According to PET-OMAD-S (machine-learned potential), hexagonal trisodium antimonide (space group P63/mmc) (+1.5% (0001) biaxial strain) has a strain energy per atom of 2.116 meV per atom and a mean in-plane normal stress in the tension-positive convention of 0.758 GPa.
According to EAM (force field), PtCo7Fe8 (space group P4/mmm) has a c44 of 128.2 GPa and a VRH Poisson's ratio of 0.338.
According to SCAN, TiSi (space group Cmmm) (+2% biaxial strain in the (001) plane) has a volume per atom of 14.9 Å^3/atom.
At the GGA-PBE level, VScPSb (space group P63mc) (shear strain of +3.38% between the [0001] and [11-20] directions) shows a nearest-neighbor distance averaged over all atoms of 2.496 Å, a minimum first-shell distance around V of 2.364 Å and a longest V–X distance (X = first-shell neighbor) of 2.403 Å.
At the GGA-PBEsol level, caesium aluminium molybdate (space group P-3m1) shows a computed lowest direct band-gap energy E_dir of 3.946 eV.
At the r²SCAN level, a free-standing 2D crystal of Sn2SiS6 shows a computed lowest direct band-gap energy E_dir of 1.851 eV.
At the GGA-PBEsol level, PtZnSi (space group F-43m) (remark: without LO-TO splitting) shows a highest optical phonon frequency at Γ of 242 cm-1.
According to LDA, gallium monophosphide (space group P-6m2) has a G_VRH of 20.26 GPa, a Hill Young's modulus E_H of 53.06 GPa, a c11 of 193.4 GPa, a c12 of 108.8 GPa, a c13 of 24.97 GPa and a c33 of 14.13 GPa. As measured, GaP (F-43m) has a shear modulus of 55.3 GPa (isotropic average of measured elastic constants). As measured, GaP (zincblende, F-43m) has a Young's modulus of 142.9 GPa (isotropic polycrystal average).